First-principles data

Calculations on L10 GaTi with MACE-MPA-0 (machine-learned potential) yield a formation energy of -0.48 eV per atom.
Calculations on Ti3WSi4 (Pm) with GGA-PBEsol yield a volume of 14.3 Å³ per atom.
Calculations on ordered In$_{0.75}$Ga$_{0.25}$P (R3m) (+2% uniaxial strain along [0001], other dimensions held) with GFN1-xTB (tight binding) yield an energy relative to the unstrained cell of 3.957 meV/atom and a uniaxial stress, positive in tension of 2.450 GPa.
With GGA-PBE, we obtain for Mn₂O₈SSe (Amm2, #38) a theoretical band gap of 0.81 eV.
Calculations on Al$_7$Pt (Pmmm) with r²SCAN yield a density of states within about 0.2 eV of the Fermi level of 0.310 states/eV per atom.
In experiments on ScCu (Pm-3m), the volume is 17.26 Å³/atom (diffraction). With DFT-LDA, we obtain for B2 ScCu (Pm-3m) a volume of 16.0 Å³ per atom.
With GGA-PBE, we obtain for Ga$_2$InN$_3$ (I$\bar{4}$m2) an elastic constant C33 of 216.4 GPa, an elastic constant C44 of 109.0 GPa, a Poisson's ratio (Hill average) of 0.276, a Vickers hardness (empirical estimate) of 11.93 GPa, a longitudinal speed of sound in a polycrystal of 6.427 km/s and a transverse speed of sound in a polycrystal of 3.576 km/s.
With PET-OMat-S (machine-learned potential), we obtain for NaP₂S₇V (C2, #5) (remark: without LO-TO splitting) a highest zone-center phonon frequency of 565 cm⁻¹.
Calculations on HfTiCN (R3m) (+2.25% shear strain between [1-100] and [0001]) with PET-OMAD-S (machine-learned potential) yield an energy relative to the unstrained cell of 3.341 meV/atom and a shear stress of 4.422 GPa.
Calculations on Sn$_3$Ag$_2$ (P$\bar{3}$m1) with r²SCAN yield a density of states within about 0.2 eV of the Fermi level of 0.420 states/eV per atom.
Calculations on an ultrathin sheet of BiSBr with GGA-PBEsol yield a mean distance to the nearest neighbour of 2.823 Å, a height between the outermost atoms of 6.472 Å, a lattice constant a of 4.080 Å, a lattice constant b of 5.522 Å and a mean distance from the Bi site to its 6 nearest neighbours of 2.827 Å.
With PBE+D3(BJ), we obtain for TaTiYKO$_6$ (P4mm) a formation energy of -2.96 eV per atom.
With rSCAN, we obtain for Ti$_6$C$_5$ (C2/m) (remark: doubtful: it includes the strain energy of another functional's geometry) a formation energy of -1.05 eV per atom.
Calculations on Sr2TiRuO6 (I4/m) with GGA-PBE yield a density of states within about 0.2 eV of the Fermi level of 0.588 states/eV per atom.
Calculations on MnYAs$_2$ (P4/nmm) with GGA-PBE yield a density of states within about 0.2 eV of the Fermi level of 0.428 states/eV per atom, a spin polarisation near the Fermi level of 1.24 % and a largest spin moment on one atom of 1.922 μB.
Calculations on Cs4GaNbBr12 (R-3m) (+1% uniaxial strain along [1-100], other dimensions held) with HSE06@PBE yield a theoretical smallest direct gap of 1.844 eV.